crystal, symmetry, case, method, remark, result, experimental value
Sr3AuVO6, R-3c, -, DFT-r2SCAN, -, largest local spin magnetic moment μ_spin 0.000 μB, -
Rb3Mn8O17, Cm, -, PBE+U, -, largest local spin magnetic moment μ_spin 3.500 μB, -
BaMnSb2, I4/mmm, -, WC, -, largest local spin magnetic moment μ_spin 3.823 μB, "ordered moment = 3.95 μB (for Mn, at 4 K, by neutron diffraction, on a single crystal)"
Ca3MnSi2O8, C2/c, -, PBE+U, -, largest local spin magnetic moment μ_spin 4.630 μB, -
LiCrAsBr, P3m1, on the lattice of LiCrAsI, DFT-PBE, -, largest local spin magnetic moment μ_spin 2.964 μB, -
CuFeRh2F12, P-1, -, HSEsol, -, largest local spin magnetic moment μ_spin 4.133 μB, -
CrPCl, -, "sheet, in-plane uniaxial ε = +2%, ⊥ shortest lattice translation", WC, -, largest local spin magnetic moment μ_spin 2.361 μB; E_strain 2.220 meV atom⁻¹; uniaxial stress (tension positive) 1.039 N/m, -
GaFeO3, R-3, -, DFT (LDA), -, largest local spin magnetic moment μ_spin 4.021 μB, "GaFeO3 (Pc2_1n, Pna21): ordered moment = 3.9 μB (for Fe, Fe1 site)"
ilmenite-type MgMnO3, -, -, DFT-PBEsol, -, largest local spin magnetic moment μ_spin 2.650 μB, "ordered moment = 2.527 μB (for Mn, 3 K, powder neutron diffraction)"
Mo3Ni2C, P4_132, -, DFT-PBE, -, largest local spin magnetic moment μ_spin 0.000 μB, -
Cs3CuF5, P4/mbm, "[110] axis strained by +3%, remaining dimensions unchanged", PBEsol+U, -, largest local spin magnetic moment μ_spin 0.710 μB, -
ScCoNi2, R-3m, -, DFT-PBE, -, largest local spin magnetic moment μ_spin 1.300 μB, -
VMoO5, P4/n, +2.4% shear strain between [001] and [110], DFT-r2SCAN, -, largest local spin magnetic moment μ_spin 0.967 μB; E_strain 0.685 meV atom⁻¹; shearing stress (τ) 0.681 GPa, "unstrained VMoO5 (P4/n): ordered moment = 0.41 μB (for V, 2 K, neutron powder diffraction)"
NiZrF6, Fm-3m, -, WC, -, largest local spin magnetic moment μ_spin 1.737 μB, -
BiFeO2S, P4mm, -, DFT-PBE, not the ground state, largest local spin magnetic moment μ_spin 3.606 μB, -
CaCrO3, Pnma, -, PBE+U, -, largest local spin magnetic moment μ_spin 2.140 μB, "ordered moment = 1.38 μB (orthorhombic GdFeO3-type perovskite, powder, for Cr, 1.8 K, zero-field muon spin rotation)"
Ba2CuTeO6, I4/mmm, -, PBE+D4, -, largest local spin magnetic moment μ_spin 0.728 μB, -
Li2NbOsO6, R3, -, DFT-r2SCAN, -, largest local spin magnetic moment μ_spin 2.081 μB, -
EuTiO3, Pm-3m, under biaxial strain of +0.5% in the (001) plane, DFT-PBEsol, -, largest local spin magnetic moment μ_spin 6.493 μB; E_strain 0.602 meV atom⁻¹; mean in-plane stress σ_∥ (positive = tensile) 1.990 GPa, -
CrNbO4, I-4m2, -, HSEsol, -, largest local spin magnetic moment μ_spin 2.885 μB, -
Eu3FeC3, P63/m, -, PBE+U, -, largest local spin magnetic moment μ_spin 6.680 μB, -
LiNbO3-type NiTiO3, -, "(0001) plane strained biaxially by +2%, remaining dimensions unchanged", DFT-PBE, -, largest local spin magnetic moment μ_spin 1.457 μB; E_strain 9.426 meV atom⁻¹; mean in-plane stress σ_∥ (positive = tensile) 7.483 GPa, "unstrained NiTiO3 (R-3): ordered moment = 2.25 μB (powder, for Ni, neutron diffraction)"
MnTe, Cmcm, -, DFT-PBEsol, -, largest local spin magnetic moment μ_spin 3.795 μB, "MnTe (hexagonal NiAs type, P63/mmc): ordered moment = 4.8 μB (for Mn, neutron diffraction)"
LaBiFe2O6, R3, under biaxial strain of +2% in the (0001) plane, RPBE, -, largest local spin magnetic moment μ_spin 3.748 μB, -